Calculations on Ta$_3$AlC$_2$ MAX phase (uniaxial strain ε = -1.5% along [0001]) with SevenNet-l3i5 (machine-learned potential) yield an average volume per atom of 13 A^3/atom. In the lab, unstrained Ta3AlC2 (P63/mmc) shows a volume of 13.18 Å³/atom (293 K, diffraction).
With MACE-MPA-0 (machine-learned potential), we obtain for Ti$_2$CN (space group Pmmm) (ordered, space group Pmmm) an average volume per atom of 10 A^3/atom.
With MACE-MPA-0 (machine-learned potential), we obtain for PbCO$_4$ (space group I4$_1$md) an average volume per atom of 18 A^3/atom.
With r²SCAN, we obtain for wurtzite indium(III) arsenide (space group P6$_3$mc) an average volume per atom of 28 A^3/atom. In the lab, InAs (F-43m) shows a volume of 27.79 Å³/atom (diffraction).